Computed values

compound & symmetry & system & method & remark & result & measured \\
\hline
Hf3Ni3Ge2Si & P-62m & +3.6% equibiaxial strain in (10-10), other strain components zero & vdW-DF-cx & - & electronic density of states near the Fermi level (within about 0.2 eV) 0.536 states/eV per atom & - \\
Ag2CaGe & Fm-3m & - & SCAN & doubtful: it includes the strain energy of another functional's geometry & heat of formation -0.23 eV per atom & - \\
SrPd2In & Pmma & - & PBEsol & - & theoretical VBM–CBM gap 0.00 eV & - \\
ZrRhPdPt & Pmmm & - & r2SCAN & - & compression modulus 220 GPa & - \\
C6Cl2As2S4 & P2_1/c & - & LDA & - & electronic density of states near the Fermi level (within about 0.4 eV) 0.095 states/eV per atom & - \\
Rb3ClBr2 & P-3m1 & lattice fixed to that of Cs3ClBr2 & r2SCAN & - & c33 12.24 GPa; c44 5.15 GPa; polycrystalline Poisson's ratio ν (Hill average) 0.156; polycrystalline longitudinal sound velocity 2.148 km s⁻¹; polycrystalline transverse sound velocity 1.371 km s⁻¹; elastic-constant Debye temperature TD 124.5 K & - \\
MgCd5Se2Te4 & P3m1 & - & PBEsol & without LO-TO splitting & highest Γ-point phonon frequency 271 1/cm & - \\
NbMoSi & Pnma & at p = 10 GPa & vdW-DF2 & - & electronic density of states near the Fermi level (within about 0.4 eV) 0.664 states/eV per atom & - \\
GdZnSi & P-6m2 & - & MACE-MPA-0 (machine-learned potential) & - & c44 59.97 GPa; polycrystalline Poisson's ratio ν (Hill average) 0.217; polycrystalline longitudinal sound velocity 4.930 km s⁻¹; polycrystalline transverse sound velocity 2.963 km s⁻¹; elastic-constant Debye temperature TD 359.1 K & - \\
SiO2 & I4_1/amd & -1% strain applied along the [100] axis & HSE06 & - & theoretical VBM–CBM gap 7.43 eV & unstrained SiO2 (phase not stated): band gap 9.0 eV (300 K) \\
Be2Zn5S7 & R3m & - & r2SCAN & - & c13 45.92 GPa; c33 173.3 GPa; c44 34.35 GPa; polycrystalline Poisson's ratio ν (Hill average) 0.291; polycrystalline longitudinal sound velocity 6.035 km s⁻¹; polycrystalline transverse sound velocity 3.276 km s⁻¹ & - \\
Pt4P2O9 & Pnma & - & r2SCAN & - & heat of formation -1.08 eV per atom & - \\
h-TiAl2 & - & under biaxial strain of +1.5% in the (100) plane & vdW-DF2 & - & electronic density of states near the Fermi level (within about 0.2 eV) 0.467 states/eV per atom; energy difference ΔE with respect to the unstrained lattice 4.480 meV/atom; ⟨σ∥⟩ (tension positive) 2.761 GPa & - \\
Ca4Mn3Zn & Pmm2 & at p = 1.5 GPa & r2SCAN & - & lattice parameter along the a axis 3.947 Å; b-axis length 4.581 Å; length of lattice vector c 11.65 Å; crystallographic density Dx 3.078 g/cm³; average distance from each atom to its closest neighbor 2.922 Å; minimum first-shell coordination distance d_min of Zn 2.662 Å & - \\
ordered Si0.5Sn0.5 & P4_122 & [100], [001] shear strain component = +1.8% & HSE06 & - & theoretical VBM–CBM gap 0.43 eV & - \\
In5GaP3Sb3 & P3m1 & - & WC & doubtful: it includes the strain energy of another functional's geometry & heat of formation -0.11 eV per atom & - \\
HgGaAlSe3Te & P1 & - & r2SCAN & - & mh* (harmonic average over directions) 0.351 m_e & - \\
La3Cu3Sb4 & I-43d & under biaxial strain of +1.5% in the (110) plane & HSE06 & - & theoretical VBM–CBM gap 0.49 eV & - \\
CoAgCu5 & R3m & - & SevenNet-0 (machine-learned potential) & - & lowest optical phonon frequency at Γ (imaginary shown as negative) 40.01 1/cm & - \\
UCu2Si2 & I4/mmm & - & PBEsol & - & V/N 15.1 Å^3/atom & volume 15.75 Å³/atom (diffraction) \\
Lu3AlO6 & Cmc2_1 & under biaxial strain of +1.2% in the (100) plane & r2SCAN & - & energy difference ΔE with respect to the unstrained lattice 3.216 meV/atom; ⟨σ∥⟩ (tension positive) 4.106 GPa & - \\
VGaO3 & P63/mmc & - & PBEsol & - & V/N 10.3 Å^3/atom & - \\
LiNbRuGe & F-43m & - & GAM & doubtful & average high-frequency dielectric constant 26.51; direction-averaged n(0) 5.149 & - \\
TiCoCu & I4mm & under biaxial strain of +0.8% in the (001) plane & MACE-MPA-0 (machine-learned potential) & - & energy difference ΔE with respect to the unstrained lattice 1.496 meV/atom; ⟨σ∥⟩ (tension positive) 2.304 GPa & - \\